At the TPSS level, TaW3Si8 (Cmmm) (remark: doubtful: the k-mesh, or the interpolation on it, may be too coarse) shows a density of states within about 0.4 eV of the Fermi level of 0.231 states/eV per atom. According to rSCAN, delta-MoN (P6<sub>3</sub>mc, #186) (remark: doubtful: the average over energy may be far from the value at the Fermi level itself, and can even change the other way) has a density of states within about 0.4 eV of the Fermi level of 0.381 states/eV per atom. According to DFT-PBE, Mo1 O8 Ta2 Ti1 (Imm2, #44) has a density of states within about 0.4 eV of the Fermi level of 0.339 states/eV per atom and a spin polarisation near the Fermi level of 12.18 %. At the DFT-r2SCAN level, HfNb3O8 (C222) (on the lattice of HfTi3O8) shows a density of states within about 0.4 eV of the Fermi level of 0.671 states/eV per atom. According to DFT-PBEsol, PtHgIn (P3m1) (P3m1 order with 33% unlike pairs) has a density of states within about 0.4 eV of the Fermi level of 0.385 states/eV per atom and an energy relative to the P3m1 order with 67% unlike pairs of -7.013 meV/atom. At the DFT (LDA) level, S2 Se1 Sn2 Te1 (P3m1, #156) (ordering with P3m1 symmetry, 20% of pairs unlike) shows a density of states within about 0.4 eV of the Fermi level of 0.279 states/eV per atom. At the DFT-PBEsol level, Ag3 Cu1 Ni2 Sn2 (Pm, #6) ((001) in-plane biaxial strain of +2%, no out-of-plane cell relaxation) shows a density of states within about 0.4 eV of the Fermi level of 0.444 states/eV per atom, an energy relative to the unstrained cell of 9.898 meV/atom and a mean in-plane stress, positive in tension of 4.908 GPa. At the DFT-PBEsol level, Mg14 Na1 V1 (P-6m2, #187) (under biaxial strain of +0.8% in the (0001) plane) shows a density of states within about 0.4 eV of the Fermi level of 0.528 states/eV per atom, a spin polarisation near the Fermi level of 11.83 %, a largest spin moment on one atom of 2.555 μB, an energy relative to the unstrained cell of 0.711 meV/atom and a mean in-plane stress, positive in tension of 0.662 GPa. At the DFT (LDA) level, Hf2 N6 Ta1 Zr3 (P3m1, #156) (under biaxial strain of -3% in the (0001) plane) shows a density of states within about 0.4 eV of the Fermi level of 0.311 states/eV per atom. When SrRuO3 (Pnma) is measured, the ordered moment is 1.4 μB (for Ru, at a low temperature, by neutron diffraction, on a powder). According to DFT-PBE, orthorhombic perovskite SrRuO<sub>3</sub> (sheared by +1.5% between the [010] and [001] axes) has a density of states within about 0.4 eV of the Fermi level of 0.466 states/eV per atom, a spin polarisation near the Fermi level of -32.70 % and a largest spin moment on one atom of 1.365 μB. At the DFT-PBEsol level, Ag3 As1 (P6<sub>3</sub>cm, #185) (under biaxial strain of +4.5% in the (0001) plane) shows a density of states within about 0.4 eV of the Fermi level of 0.229 states/eV per atom, an energy relative to the unstrained cell of 26.87 meV/atom and a mean in-plane stress, positive in tension of 5.210 GPa. At the DFT-PBEsol level, Au3 Ba2 La1 O7 (Pmmm, #47) (at the lattice parameters of Ba<sub>2</sub>LaCu<sub>3</sub>O<sub>7</sub>) shows a density of states within about 0.4 eV of the Fermi level of 0.100 states/eV per atom. At the DFT-PBEsol level, Sb4 Si3 (P6<sub>3</sub>/m, #176) (+1.5% uniaxial strain parallel to [1-100]) (remark: doubtful) shows a density of states within about 0.4 eV of the Fermi level of 0.295 states/eV per atom. According to optB88-vdW, Mo2 Nb1 Se8 W1 (Pmm2, #25) (under biaxial strain of +0.8% in the (010) plane) (remark: doubtful) has a density of states within about 0.4 eV of the Fermi level of 0.259 states/eV per atom. According to PBE+D3(BJ), SnMoS4 (P21/m) (-1% biaxial strain in the (001) plane) has a density of states within about 0.4 eV of the Fermi level of 0.245 states/eV per atom, an energy relative to the unstrained cell of 2.388 meV/atom and a mean in-plane stress, positive in tension of -1.916 GPa. At the rVV10 level, MgNiS2 (Fd-3m) (on the lattice of MnNiS2) shows a density of states within about 0.4 eV of the Fermi level of 0.566 states/eV per atom and a spin polarisation near the Fermi level of 5.35 %. According to DFT-r2SCAN, TiNbSi4 (Pmma) (-4.5% biaxial strain in the (001) plane, other dimensions held) has a density of states within about 0.4 eV of the Fermi level of 0.299 states/eV per atom, an energy relative to the unstrained cell of 92.28 meV/atom and a mean in-plane stress, positive in tension of -24.85 GPa. According to DFT (LDA), Co12 Nb1 Ti3 (Cmmm, #65) has a density of states within about 0.4 eV of the Fermi level of 1.302 states/eV per atom. According to DFT-r2SCAN, Mo1 Te8 W3 (Pm, #6) has a density of states within about 0.4 eV of the Fermi level of 0.264 states/eV per atom. At the AM05 level, Co2 K1 Zn9 (P6/mmm, #191) (at 6 GPa) shows a density of states within about 0.4 eV of the Fermi level of 0.680 states/eV per atom. At the DFT-PBEsol level, BaCaSi4 (C2221) (+2.25% biaxial strain in the (010) plane) shows a density of states within about 0.4 eV of the Fermi level of 0.246 states/eV per atom, an energy relative to the unstrained cell of 8.761 meV/atom and a mean in-plane stress, positive in tension of 2.643 GPa. At the DFT (LDA) level, Mo1 N2 Ti1 (P3m1, #156) shows a density of states within about 0.4 eV of the Fermi level of 0.521 states/eV per atom and a largest spin moment on one atom of 0.000 μB. At the DFT-PBEsol level, Hf1 Nb2 O9 Pb3 (Cmmm, #65) (under biaxial strain of -3% in the (001) plane) shows a density of states within about 0.4 eV of the Fermi level of 0.300 states/eV per atom, an energy relative to the unstrained cell of 33.61 meV/atom and a mean in-plane stress, positive in tension of -14.03 GPa. At the DFT (LDA) level, Co3 Ni1 Si8 (C2/m, #12) (+0.5% uniaxial strain parallel to [010]) shows a density of states within about 0.4 eV of the Fermi level of 0.285 states/eV per atom. At the DFT-PBEsol level, As1 Na3 Te4 (P-42<sub>1</sub>c, #114) shows a density of states within about 0.4 eV of the Fermi level of 0.278 states/eV per atom. According to DFT-r2SCAN, H2MnFeO4 (Pmc21) (-1.5% uniaxial strain along [010]) has a density of states within about 0.4 eV of the Fermi level of 0.226 states/eV per atom, a spin polarisation near the Fermi level of -100 %, a largest spin moment on one atom of 3.991 μB, an energy relative to the unstrained cell of 1.019 meV/atom and a uniaxial stress, positive in tension of -2.217 GPa. At the DFT-PBE level, Al2 C6 Cr3 Ta5 (P3m1, #156) (under biaxial strain of -1.5% in the (0001) plane) (remark: doubtful) shows a density of states within about 0.4 eV of the Fermi level of 0.479 states/eV per atom, a spin polarisation near the Fermi level of 45.07 %, a largest spin moment on one atom of 1.745 μB and an energy relative to the unstrained cell of 5.366 meV/atom. At the DFT (LDA) level, Lu2 Zn17 (R-3m, #166) shows a density of states within about 0.4 eV of the Fermi level of 0.229 states/eV per atom. According to DFT-PBE, Hf5 Si8 Zr3 (Pmm2, #25) (at 2 GPa) has a density of states within about 0.4 eV of the Fermi level of 0.469 states/eV per atom. According to DFT-r2SCAN, Al1 Ga2 N2 P1 (P3m1, #156) ((0001) in-plane biaxial strain of +1.5%, no out-of-plane cell relaxation) has a density of states within about 0.4 eV of the Fermi level of 0.047 states/eV per atom, an energy relative to the unstrained cell of 6.266 meV/atom and a mean in-plane stress, positive in tension of 4.697 GPa. According to DFT-PBEsol, C5 Hf1 Nb2 Ta2 (P1, #1) (Cm ordering) has a density of states within about 0.4 eV of the Fermi level of 0.314 states/eV per atom. At the PBE+D3(BJ) level, Hf2 S1 Se1 Te2 (Cm, #8) (under biaxial strain of -2% in the (100) plane) shows a density of states within about 0.4 eV of the Fermi level of 0.240 states/eV per atom, an energy relative to the unstrained cell of 7.135 meV/atom and a mean in-plane stress, positive in tension of -2.183 GPa.